With vdW-DF-cx, we obtain for AlB2-type zirconium boride (space group P6/mmm, #191) a density of electronic states g(E) within roughly 0.4 eV on either side of the Fermi level of 0.105 states/eV per atom.
Calculations on the (010) surface of Mg8Au3Sn2 (space group Cmmm) (6.8 Å film) with mBEEF yield a vacuum work function of 4.58 eV.
With HSE06 hybrid DFT, we obtain for Rh2In3(0001) (space group P-3m1, #164) (16.4 Å thin film) (remark: doubtful: it includes the strain energy of another functional's geometry) a surface energy per unit area of 0.98 J/m2.
In the lab, ZnV2O6 (C2/m) shows a smallest direct gap of 2.6 eV (powder, diffuse reflectance). With HSE06 hybrid DFT, we obtain for ZnV2O6 (zinc metavanadate) (space group Amm2, #38) a computed smallest valence-to-conduction band gap at the same k-point of 3.324 eV.
With r2SCAN meta-GGA, we obtain for Ta2WN3(11-20) (space group P-6m2, #187) (5.8 Å thin film) a mean nearest-neighbor separation of 2.094 Å, a film thickness (nucleus to nucleus) of 4.208 Å and a shortest interatomic distance d_min of 2.032 Å.
Calculations on As substituting for P (9-fold site) in CrNiP (space group P-62m) (1 in 9) with DFT (PBEsol) yield a substitution energy E_sub of 1.40 eV.
With HSE06 hybrid DFT, we obtain for ZnSn2Bi(11-20) (space group R3m, #160) (6.5 Å thin film) a vacuum work function of 4.28 eV.
With HSE06 hybrid DFT, we obtain for the (010) surface of Mg2SiO4 (dimagnesium silicate) (space group Fddd, #70) (9.3 Å thin film) a surface energy per unit area of 0.78 J/m2.
With HSE06+D3(BJ), we obtain for a sheet of Nb2WMo2S10 (space group Cm, #8) (1L) (remark: doubtful: it includes the strain energy of another functional's geometry) an E_f of -0.97 eV/atom.
With WC, we obtain for ScHfAg(001) (space group Pnma, #62) (12.0 Å thin film) a vacuum work function of 3.82 eV.
Calculations on TiTaMo2(110) (space group P4mm, #99) (8.9 Å thin film) with DFT (PBEsol) yield a vacuum work function of 4.59 eV.
Calculations on CsAcS2 (space group R3m, #160) with PET-MAD-S 1.6 (machine-learned potential) yield an E_f of -2.17 eV/atom.
With HSE06 hybrid DFT, we obtain for a neutral missing O atom (v_{O}) (next to 2 Cr and 1 Mn) in MnCr2WO8 (space group Cmmm, #65) (24-atom cell, μ_i = μ_i(pure element)) (remark: not the ground state; doubtful: it includes the strain energy of another functional's geometry) an E_form of 1.99 eV.
Calculations on a (110) film of NbRh2Al (approximately 8 Å thick, with Cd on the outermost Al sites) with HSE06 hybrid DFT yield a computed energy band gap of 0.00 eV.
With r2SCAN+SOC, we obtain for TiTaMo2Co12 (space group P-6m2, #187) a density of electronic states g(E) within roughly 0.4 eV on either side of the Fermi level of 0.865 states/eV per atom.
With SevenNet-l3i5 (machine-learned potential), we obtain for Li3AlCu12 (space group Im-3m, #229) an E_f of -0.08 eV/atom.